YRu (R-3m)
functional: PET-OMAD-S (machine-learned potential)
volume: 19.5 Å³ per atom

W2TiSe6 (P-6m2)
functional: r2SCAN+rVV10
volume: 21.8 Å³ per atom

Ta8Ru (I4/mmm), -3% biaxial strain in the (100) plane
functional: r²SCAN
volume: 17.0 Å³ per atom

tetragonal lead(II) molybdate (I41/amd, no. 141)
functional: PET-MAD-S 1.6 (machine-learned potential)
volume: 17.1 Å³ per atom
lab value: PbMoO4 (I41/a): volume 14.88 Å³/atom (diffraction)